At the DFT (PBEsol) level, polar orthorhombic (Pca21) ZrO2 with Sc on 3.12% of the cation sites and Nb on 3.12% of the cation sites (stress-free, one quasi-random Zr30ScNbO64 cell) (remark: not checked against measurements) shows a lattice constant a of 5.251 Å, a lattice constant b of 5.043 Å and a lattice constant c of 5.065 Å.

At the DFT (r2SCAN) level, rock salt GaN with In on 16.7% of the cation sites (stress-free, one quasi-random Ga40In8N48 cell) (remark: not checked against measurements) shows a lattice constant a of 4.320 Å.

According to DFT-LDA, perovskite SrTiO3 with 2 Y substituting for Sr and 1 Sr vacancy per 8 formula units (lowest arrangement found, stress-free, space group Pmm2, pseudocubic axes a ≤ b ≤ c) (remark: not checked against measurements) has a lattice constant a of 3.801 Å, a lattice constant b of 3.802 Å, a lattice constant c of 3.910 Å, a volume per formula unit of 56.49 Å³ and a mean bond angle at the anions that join octahedra of 160.6 degrees.

According to DFT (r2SCAN), intermetallic YCoIn5 [P4/mmm] has a lattice constant a of 4.546 Å and a lattice constant c of 7.459 Å. Experimentally, it has a = 4.551, c = 7.433 Å.

At the hybrid DFT (HSE06) level, wurtzite AlN with Ca on 8.33% of the cation sites and Ge on 8.33% of the cation sites (stress-free, one quasi-random Al40Ca4Ge4N48 cell) (remark: not checked against measurements) shows a lattice constant a of 3.158 Å and a lattice constant c of 5.057 Å.

According to DFT (PBEsol), wurtzite GaN alloyed with Mg and Si at 16.7% and 16.7% of the cation sites, respectively ((0001)-oriented film at 0% biaxial strain, single Ga32Mg8Si8N48 special quasirandom structure) (remark: not checked against measurements) has a lattice constant a of 3.172 Å and a lattice constant c of 5.138 Å.

According to DFT (PBEsol), TiO2 in the rutile structure ((110) film clamped to the lattice of RuO2, space group Cmm2, the ideal rutile cell's axes a ≤ b) (remark: not checked against measurements) has a lattice constant a of 4.506 Å, a lattice constant b of 4.506 Å, a lattice constant c of 3.094 Å, a volume per formula unit of 31.40 Å³ and a largest deviation of a cell angle from 90° of 1.0 degrees.

At the DFT (r2SCAN) level, zinc-blende-type Al0.83Sc0.17N alloyed with Lu at a cation fraction of 2.08% (relaxed lattice parameters and positions (zero stress), one Al39Sc8LuN48 SQS, no configurational averaging) (remark: not checked against measurements) shows a lattice constant a of 4.469 Å.

According to r2SCAN+rVV10, rock salt AlN with Mg on 16.7% of the cation sites and Si on 16.7% of the cation sites (stress-free, one quasi-random Al32Mg8Si8N48 cell) (remark: not checked against measurements) has a lattice constant a of 4.047 Å.

According to DFT (PBEsol), Mg-Hf codoped zincblende Al0.67Sc0.33N with 2.08% and 2.08% of the cations replaced, respectively (relaxed lattice parameters and positions (zero stress), one Al30Sc16HfMgN48 SQS, no configurational averaging) (remark: not checked against measurements) has a lattice constant a of 4.551 Å.

According to DFT-LDA, wurtzite AlN with Mg on 12.5% of the cation sites and Hf on 12.5% of the cation sites, with the dopants filling whole columns along c (stress-free, Al36Mg6Hf6N48 cell) (remark: not checked against measurements) has a lattice constant a of 3.189 Å and a lattice constant c of 4.949 Å.

According to DFT-LDA, rutile-type TiO2 with 2 substitutional Al on the Ti sublattice and 1 vacancy on the O sublattice per 8-formula-unit cell (single SQS, zero stress, space group Cm, ideal rutile axes with a ≤ b) (remark: not checked against measurements) has a lattice constant a of 4.521 Å, a lattice constant b of 4.521 Å, a lattice constant c of 2.918 Å, a volume per formula unit of 29.81 Å³ and a largest deviation of a cell angle from 90° of 2.1 degrees.

According to DFT-LDA, wurtzite AlN alloyed with Be and Zr at 4.17% and 4.17% of the cation sites, respectively (relaxed lattice parameters and positions (zero stress), one Al44Be2Zr2N48 SQS, no configurational averaging) (remark: not checked against measurements) has a lattice constant a of 3.102 Å and a lattice constant c of 4.936 Å.

At the DFT-LDA level, orthorhombic Pca2₁ HfO2 ((001) film, biaxial in-plane strain of +3%) (remark: not checked against measurements) shows a lattice constant a of 5.338 Å, a lattice constant b of 5.127 Å and a lattice constant c of 4.907 Å.

According to r2SCAN+rVV10, the polar Pca2₁ phase of Hf0.5Zr0.5O2 with 6.25 cat.% Sr and compensating vacancies on 3.12% of O sites ((111)-oriented film at -2% biaxial strain, single Hf15Zr15Sr2O62 special quasirandom structure) (remark: not checked against measurements) has a lattice constant a of 5.234 Å, a lattice constant b of 5.021 Å and a lattice constant c of 5.091 Å.

At the DFT (r2SCAN) level, the niobium sulfide NbS [P-6m2] shows a lattice constant a of 3.3018 Å and a lattice constant c of 3.3121 Å. As measured, NbS (P-6m2) has a = 3.32, c = 3.23 Å (WC type, S-poor, in equilibrium with Nb, X-ray powder diffraction).